Calculated properties

compound	symmetry	system	theory	remark	result	lab value
MoSSe	-	ultrathin sheet, on the lattice of GeSSe	PBE	-	lowest optical-branch frequency at the BZ center (negative for an imaginary mode) 80.33 cm⁻¹	-
Mg3Na2P2S	P4/mmm	-0.8% biaxial strain in the (001) plane	PBEsol	-	lowest optical-branch frequency at the BZ center (negative for an imaginary mode) 91.16 cm⁻¹	-
As4Se4BrClI2	-	ultrathin sheet	PBEsol	-	ionization potential (IP) 5.4 eV	-
HfZr4O10	R-3m	-	PBE	doubtful: it includes the strain energy of another functional's geometry	E_f -3.4 eV/atom	-
Pb2HfTiO6	Pmm2	-	PBEsol	doubtful: it includes the strain energy of another functional's geometry	E_f -2.4 eV/atom	-
HfVO4	P-4m2	-	HSEsol	-	net magnetic moment μ 0.2 μB/atom	-
zinc-blende ZnTe	-	-	PBE	-	Voigt–Reuss–Hill shear modulus 22.21 GPa; aggregate Young's modulus Y (VRH) 56.91 GPa; elastic constant C11 62.82 GPa; elastic constant C12 33.56 GPa; elastic constant C44 29.38 GPa	shear modulus = 23.4 GPa, Young's modulus = 61.1 GPa, C11 = 71.3 GPa (cubic), C12 = 40.78 GPa (cubic, single crystal, 298 K), C44 = 31.2 GPa (300 K)
smithsonite (ZnCO3)	-	+1.5% uniaxial strain along [1-100]	LDA	-	theoretical E_gap 3.7 eV	-
GaSbSeTe2	-	ultrathin sheet	TPSS	doubtful	ionization potential (IP) 5.1 eV	-
α-Sn	-	-	SevenNet-l3i5 (machine-learned potential)	-	Voigt–Reuss–Hill shear modulus 5.97 GPa; aggregate Young's modulus Y (VRH) 16.66 GPa; elastic constant C11 34.68 GPa; elastic constant C12 22.81 GPa; elastic constant C44 5.99 GPa; Poisson's ratio (Voigt–Reuss–Hill average) 0.396	C11 = 69 GPa (inelastic neutron scattering), C12 = 29 GPa (diamond), C44 = 36.2 GPa (semiconducting form); Sn (I41/amd): shear modulus = 20 GPa, Young's modulus = 55 GPa (polycrystal, rolled), Poisson's ratio = 0.33 (293 K, annealed)
Si4GeSn3	P2	+3% uniaxial strain along [010]	vdW-DF	-	DOS near EF (about ±0.2 eV) 0.026 states/eV per atom	-
NbReS2Se2	P-6m2	+2% uniaxial strain along [1-100]	r2SCAN+D3(BJ)	-	average volume per atom 20 Å³/atom	-
Ag5In4Sn	Cm	-	rSCAN	-	DOS near EF (about ±0.2 eV) 0.317 states/eV per atom	-
GaBNSb	P-6m2	-	PBE+D3(BJ)	without LO-TO splitting	highest optical phonon frequency at Γ 902 cm⁻¹	-
MgS	P63mc	-1% uniaxial strain along [1-100]	HSE06@PBE	-	theoretical smallest direct gap 4.390 eV	-
LiICl2	R-3m	-	GW (G₀W₀@LDA)	-	theoretical E_gap 3.7 eV	-
TaSnS4	P2/m	-	r2SCAN+D3(BJ)	-	DOS near EF (about ±0.2 eV) 0.399 states/eV per atom	-
CdHgTe2	R-3m	-	PBE	-	DOS near EF (about ±0.2 eV) 0.575 states/eV per atom; average Fermi velocity 5.861 10⁵ m/s	-
ZnAl	Cm	+0.5% biaxial strain in the (001) plane	MACE-MPA-0 (machine-learned potential)	-	average volume per atom 16 Å³/atom	-
Ga5Al2P2As5	R3m	-	PBE	-	reciprocal of the direction-averaged inverse hole effective mass 0.137 mₑ	-
GeSi11	Pmm2	+2% uniaxial strain along [010]	LDA	doubtful: the gap is so narrow that the bands may be inverted	CBM effective mass 0.27 mₑ	-
C15 ZrW2	-	-	LDA	-	DOS near EF (about ±0.2 eV) 0.465 states/eV per atom	-
Bi2ScAlO6	R3	-	SevenNet-l3i5 (machine-learned potential)	-	average volume per atom 13 Å³/atom	-
MgZnO2	P3m1	-	MACE-MPA-0 (machine-learned potential)	-	ΔE relative to P4/mmm -29.46 meV per atom	-
LiBi8InTe14	P2/m	-4.5% uniaxial strain along [010]	GFN1-xTB (tight binding)	-	E_strained − E_unstrained 5.789 meV per atom; axial stress under uniaxial loading (tensile positive) -1.333 GPa	-
SrVO3	Pm-3m	on the lattice of SrMoO3	PBE+U	-	DOS near EF (about ±0.2 eV) 0.341 states/eV per atom; spin polarisation in the vicinity of the Fermi level 100 %; largest local magnetic moment (spin contribution) 1.128 μB	-
LiAgNb2O6	R3	-	PBE	doubtful	reciprocal of the direction-averaged inverse hole effective mass 2.631 mₑ	-
MoSeTe	R3m	-	vdW-DF2	-	reciprocal of the direction-averaged inverse hole effective mass 1.202 mₑ; Voigt–Reuss–Hill shear modulus 24.89 GPa; aggregate Young's modulus Y (VRH) 63.38 GPa; elastic constant C11 122.8 GPa; elastic constant C12 40.88 GPa	-
Cu3Mg2CdSb4	P-42m	at 2 GPa	PBEsol	-	relative volume change -3.179 %	-
CSiO4	P-3m1	-	PBEsol	-	average volume per atom 14 Å³/atom	-
CsInI2	P-3m1	-	PBEsol	-	E_f -1.1 eV/atom	-
Mn5Si3-type Nb5Si3	-	-1% biaxial strain in the (11-20) plane	PBEsol	-	relative change in the (11-20) interplanar spacing 0.760 %	-